First-principles data

According to DFT-r2SCAN, Cu4Ag2GaSn in Amm2 has an a of 4.284 Å, a b-axis lattice constant of 6.219 Å, a lattice constant c of 8.878 Å, a mass density of 9.245 g cm⁻³, a mean nearest-neighbour (NN) spacing of 2.599 Å and a d_min(Ag–first shell) of 2.593 Å.

At the DFT-PBEsol level, NaAu2Cu2P4 in P-3m1 shows a volume of 18.8 Å³ per atom.

At the DFT-PBE level, ordered Cd0.25Zn0.75S0.5Te0.5 in Cmm2 (ε_[001] = +1%, uniaxial) shows a volume of 26.4 Å³ per atom.

According to PET-MAD-S 1.6 (machine-learned potential), Ag2PdAl in F-43m has a volume of 15.9 Å³ per atom.

According to DFT-r2SCAN, ordered Ga0.5Al0.5N in R3m (R3m site ordering, fraction of unlike pairs = 12%) has a mass density of 4.749 g cm⁻³, a mean nearest-neighbour (NN) spacing of 1.909 Å, an a of 3.135 Å and a lattice constant c of 61.48 Å.

According to MACE-MPA-0 (machine-learned potential), w-InN ((11-20) plane strained biaxially by -3.6%) (remark: without LO-TO splitting) has an ω_max(Γ) of 563 cm-1. Measurements on InN (F-43m) find a highest zone-centre phonon of 457 cm⁻¹ (film, Raman scattering).

At the PBE+D3 level, an isolated sheet of Bi2Te2Se (biaxially strained in plane by +1.5%) shows an IP of 5.45 eV.

At the DFT-PBEsol level, ordered Ga0.6Al0.4As0.8Sb0.2 in R3m ((0001) plane strained biaxially by -1.6%) shows a lattice strain perpendicular to the (0001) planes of 0.820 %.

According to DFT-PBEsol, TlFeO3 in R-3c has a computed band gap of 0.00 eV.

At the GFN1-xTB (tight binding) level, ordered GaP0.25As0.75 in Fmm2 shows a volume of 23.6 Å³ per atom.

According to GFN1-xTB (tight binding), Ge7SiC8 in P3m1 has a density of states within about 0.4 eV of the Fermi energy of 0.205 states/eV per atom.

At the PET-OMAD-S (machine-learned potential) level, ReRu3 in P6_3/mmc shows a volume of 13.6 Å³ per atom.

According to DFT-PBEsol, AuBiS2 in P3m1 (remark: doubtful) has an a of 4.169 Å.

According to PBE+U, Nd3Fe5HfO14 in P321 has a ΔH_f of -2.68 eV/atom.

At the PBE+D3(BJ) level, ordered GaP0.125As0.875 in Cm ([001]–[010] shear strain: +1.8%) (remark: doubtful: the gap is so narrow that the bands may be inverted) shows a directionally averaged hole effective mass (harmonic mean) of 0.049 m_0.

According to GLLB-SC, an isolated sheet of Bi2S3 (biaxially strained in plane by -1%) has an electron effective mass m* of 0.19 m_0.

According to MACE-MPA-0 (machine-learned potential), Pb2ZrHfO6 in Pmm2 (-1% biaxial strain in the (001) plane) has a volume of 14.8 Å³ per atom.

According to SevenNet-l3i5 (machine-learned potential), Na2ClF in P4/mmm has a volume of 19.1 Å³ per atom.

At the DFT-r2SCAN level, ordered W0.5Mo0.5N in Imm2 (ε_[100] = +0.5%, uniaxial) shows a strain energy per atom of 0.410 meV/atom and a tension-positive uniaxial stress of 2.585 GPa.

According to DFT-r2SCAN, ordered YSc1.5Ga0.5N3 in C2/m has an incompressibility of 191 GPa.

At the PBE+D3(BJ) level, B4NPAs2 in Pmm2 shows a ΔH_f of 0.31 eV/atom.

At the MACE-MPA-0 (machine-learned potential) level, ordered Ba0.5Sr0.5ZrO3 in Amm2 ((100) plane strained biaxially by +3%) shows a volume of 15.8 Å³ per atom.

At the DFT-PBE level, kesterite Cu2MgSnS4 ((001) plane strained biaxially by +2%) shows an a of 5.620 Å, a lattice constant c of 10.87 Å, a mass density of 3.855 g cm⁻³, a mean nearest-neighbour (NN) spacing of 2.370 Å, a d_min(Mg–first shell) of 2.472 Å and a maximum distance from Mg to its first-shell neighbors of 2.472 Å.

According to WC, BaCaNb2O6 in P4/mmm (-2% biaxial strain in the (001) plane) has a density of states within about 0.2 eV of the Fermi energy of 0.239 states/eV per atom.

According to r2SCAN+rVV10, ScGa2AlO6 in P-6m2 has a ΔH_f of -2.68 eV/atom.

At the rSCAN level, HfGeO4 in P-4m2 shows a computed lowest direct bandgap of 1.377 eV.

According to HSE06@PBE, GaAl2Sb3 in Cc has a computed band gap of 1.51 eV.

At the DFT-r2SCAN level, SnSi2 in P3m1 shows an a of 4.114 Å, a lattice constant c of 10.11 Å, a mass density of 3.917 g cm⁻³ and a mean nearest-neighbour (NN) spacing of 2.471 Å.

At the DFT-PBE level, K2HgSnCl6 in P4/mmm shows a ΔH_f of -1.25 eV/atom.

According to DFT-PBE, LiHgSi12 in P6/mmm has a wavenumber of the lowest-lying optical phonon at the Brillouin zone centre (negative if imaginary) of -162.3 cm-1.

According to DFT-PBE, TiVC2 in R-3m (-2% biaxial strain in the (11-20) plane) has an a of 2.959 Å, a lattice constant c of 14.43 Å, a mass density of 5.506 g cm⁻³, a mean nearest-neighbour (NN) spacing of 2.065 Å, a d_min(C–first shell) of 2.052 Å and a maximum distance from C to its first-shell neighbors of 2.136 Å.

According to PBE0@PBE, Li2PNbS6 in R3 (+2% uniaxial strain along [1-100]) has a computed lowest direct bandgap of 2.388 eV.